[DFT (PBE)] SiO2 [P1], Al substituting for Si (site 3 of 4), 1 in 16: calculated widest DOS gap near the Fermi level E_F = 5.427 eV, calculated energy of the lowest unoccupied state relative to the highest occupied state = 0.097 eV; vs experiment: undoped SiO2 (quartz, P3121): band gap 9.0 eV (approximate)
[DFT (PBE)] GeSiO4 [Pc], neutral H interstitial, 24-atom cell: calculated widest DOS gap near the Fermi level E_F = 3.349 eV, calculated energy of the lowest unoccupied state relative to the highest occupied state = 0.000 eV
[B3LYP] hexagonal WMoSe₂S₂ [P6̄m2]: calculated widest DOS gap near the Fermi level E_F = 1.995 eV, calculated energy of the lowest unoccupied state relative to the highest occupied state = 1.995 eV; vs experiment: WMoSe2S2 (alloy, P63/mmc): optical gap 1.74 eV (nanostructure, UV-Vis absorbance)
[hybrid DFT (HSE06)] monoclinic ordered Mg₃Sb₀.₅As₁.₅ [Cm], neutral Oᵢ, 30-atom simulation cell: calculated widest DOS gap near the Fermi level E_F = 1.250 eV, calculated energy of the lowest unoccupied state relative to the highest occupied state = 1.250 eV
[r²SCAN+D3(BJ)] monoclinic Sc₂InGaO₆ [Cm], N_O (next to 1 Ga), 1 out of 18 (remark: doubtful: this method may have relaxed the cell to another structure than the given one): calculated widest DOS gap near the Fermi level E_F = 1.627 eV, calculated energy of the lowest unoccupied state relative to the highest occupied state = 1.556 eV
[hybrid DFT (HSE06)] cubic boron nitride [F4̄3m], neutral Nᵢ, 32-atom simulation cell: calculated widest DOS gap near the Fermi level E_F = 1.655 eV, calculated energy of the lowest unoccupied state relative to the highest occupied state = 1.184 eV, cell spin magnetic moment = 1 μ_B, maximum atom-resolved spin moment = 0.342 μ_B; vs experiment: undoped BN (zincblende, F-43m): band gap 6.4 eV (300 K)
[DFT (PBE)] orthorhombic Ga₂AlP₃ [C222], Sn_Ga (site 1 of 3), 1 out of 8: calculated widest DOS gap near the Fermi level E_F = 1.248 eV, calculated energy of the lowest unoccupied state relative to the highest occupied state = 0.000 eV
[DFT (PBEsol)] orthorhombic Ba₃HfTi₂O₉ [Cmm2], neutral Cuᵢ, 30-atom simulation cell: calculated widest DOS gap near the Fermi level E_F = 1.423 eV, calculated energy of the lowest unoccupied state relative to the highest occupied state = 0.000 eV
[B3LYP] trigonal TiSnS₄ [P3̄m1], neutral S_Sn, 24-atom simulation cell: calculated widest DOS gap near the Fermi level E_F = 1.508 eV, calculated energy of the lowest unoccupied state relative to the highest occupied state = 1.508 eV
[DFT (LDA)] triclinic Ga₃AlP₂As₂ [P1], Zn_Al, 1 out of 4: calculated widest DOS gap near the Fermi level E_F = 0.974 eV, calculated energy of the lowest unoccupied state relative to the highest occupied state = 0.000 eV
[PBE+D2] Zn2SSe [P3m1]: calculated widest DOS gap near the Fermi level E_F = 1.256 eV, calculated energy of the lowest unoccupied state relative to the highest occupied state = 1.256 eV
[HSE06@PBE] monoclinic Sn₃GeSi₂N₈ [Pm]: calculated widest DOS gap near the Fermi level E_F = 2.495 eV, calculated energy of the lowest unoccupied state relative to the highest occupied state = 2.495 eV
[r²SCAN+D3(BJ)-ATM] trigonal WMo₃S₇Se [P3m1]: calculated widest DOS gap near the Fermi level E_F = 0.608 eV, calculated energy of the lowest unoccupied state relative to the highest occupied state = 0.608 eV
[WC] monoclinic TaNb₂N₃ [Cm], W_Ta (site 1 of 2), 25% W doping: calculated widest DOS gap near the Fermi level E_F = 0.390 eV, calculated energy of the lowest unoccupied state relative to the highest occupied state = 0.000 eV
[HSE06@PBE] m-hafnium oxide, P_O (3-fold site), 1 out of 16: calculated widest DOS gap near the Fermi level E_F = 1.931 eV, calculated energy of the lowest unoccupied state relative to the highest occupied state = 1.786 eV, cell spin magnetic moment = 1 μ_B, maximum atom-resolved spin moment = 0.262 μ_B; vs experiment: undoped HfO2 (monoclinic, P21/c): band gap 5.7 eV
[DFT (r2SCAN)] rhombohedral NaInSe₂ [R3̄m], Ti_In, 25% Ti doping: calculated widest DOS gap near the Fermi level E_F = 0.886 eV, calculated energy of the lowest unoccupied state relative to the highest occupied state = 0.000 eV
[hybrid DFT (HSE06)] NbVO5 [Pnma]: calculated widest DOS gap near the Fermi level E_F = 3.244 eV, calculated energy of the lowest unoccupied state relative to the highest occupied state = 3.244 eV
[HSE03] tetragonal boron phosphide [I4̄m2], As_P, +1.6% biaxial strain in the (001) plane, 1/16 doping: calculated widest DOS gap near the Fermi level E_F = 1.544 eV, calculated energy of the lowest unoccupied state relative to the highest occupied state = 1.544 eV; vs experiment: undoped BP (phase not stated): band gap 2.1 eV (indirect, approximate)
[hybrid DFT (HSE06)] pyrite-type platinum diphosphide [Pa3̄], neutral V_P, 24-atom simulation cell (remark: doubtful: the moment doesn't fit the electron count, so bands are partly filled on this k-mesh): calculated widest DOS gap near the Fermi level E_F = 0.433 eV, calculated energy of the lowest unoccupied state relative to the highest occupied state = 0.000 eV, cell spin magnetic moment = 0.750 μ_B, maximum atom-resolved spin moment = 0.138 μ_B
[hybrid DFT (HSE06)] NaSrIn3P4 [P-43m], Pt substituting for Na, 1 in 4: calculated widest DOS gap near the Fermi level E_F = 0.651 eV, calculated energy of the lowest unoccupied state relative to the highest occupied state = 0.651 eV, cell spin magnetic moment = 1 μ_B, maximum atom-resolved spin moment = 0.214 μ_B
[HSE06+D3(BJ)] MgZnSn2O6 [R3], Cu substituting for Zn, 1 in 4 (remark: doubtful): calculated widest DOS gap near the Fermi level E_F = 2.032 eV
[DFT (LDA)] orthorhombic ordered Hf₀.₂₅Zr₀.₇₅O₂ [Amm2]: calculated widest DOS gap near the Fermi level E_F = 3.971 eV, calculated energy of the lowest unoccupied state relative to the highest occupied state = 3.971 eV
[hybrid DFT (HSE06)] trigonal silicon carbide [P3m1]: calculated widest DOS gap near the Fermi level E_F = 2.671 eV, calculated energy of the lowest unoccupied state relative to the highest occupied state = 2.671 eV; vs experiment: SiC (phase not stated): band gap 3.0 eV (indirect)
[DFT (r2SCAN)] beta-silicon nitride, C_N (site 1 of 2), 6.25% C doping: calculated widest DOS gap near the Fermi level E_F = 2.573 eV, calculated energy of the lowest unoccupied state relative to the highest occupied state = 1.181 eV; vs experiment: undoped Si3N4 (amorphous): band gap 5.0 eV (stoichiometric)
[DFT (PBEsol)] CdHg5Te6 [P1], Ag substituting for Hg (site 2 of 5), 1 in 10: calculated widest DOS gap near the Fermi level E_F = 0.245 eV, calculated energy of the lowest unoccupied state relative to the highest occupied state = 0.000 eV
[PBE0] CuAu-I Al₀.₅In₀.₅As, Ga_In, 1 out of 8: calculated widest DOS gap near the Fermi level E_F = 2.456 eV, calculated energy of the lowest unoccupied state relative to the highest occupied state = 2.456 eV
[DFT (PBEsol)] tetragonal Li₂InAlS₄ [I4̄], neutral In_Al, 32-atom simulation cell: calculated widest DOS gap near the Fermi level E_F = 2.689 eV, calculated energy of the lowest unoccupied state relative to the highest occupied state = 2.689 eV
[r²SCAN+rVV10] trigonal WMoSSe₃ [P3m1]: calculated widest DOS gap near the Fermi level E_F = 0.835 eV, calculated energy of the lowest unoccupied state relative to the highest occupied state = 0.835 eV
[PBE0] orthorhombic carbon [Fmmm]: calculated widest DOS gap near the Fermi level E_F = 0.600 eV, calculated energy of the lowest unoccupied state relative to the highest occupied state = 0.600 eV; vs experiment: C (diamond): band gap 5.5 eV (indirect, CVD diamond, EELS)
[r²SCAN+D3(BJ)-ATM] fluorite calcium fluoride, neutral V_F, 24-atom simulation cell: calculated widest DOS gap near the Fermi level E_F = 5.781 eV, calculated energy of the lowest unoccupied state relative to the highest occupied state = 1.091 eV; vs experiment: undoped CaF2 (fluorite, Fm-3m): band gap 12.2 eV (low temperature)
[PBE0@PBE] hexagonal cesium lithium sulfate [P6₃], neutral V_S, 28-atom simulation cell (remark: doubtful): calculated widest DOS gap near the Fermi level E_F = 3.590 eV
[DFT (LDA)] trigonal Ga₄Te₂SeS [P3m1], neutral V_S, 32-atom simulation cell: calculated widest DOS gap near the Fermi level E_F = 0.244 eV, calculated energy of the lowest unoccupied state relative to the highest occupied state = 0.244 eV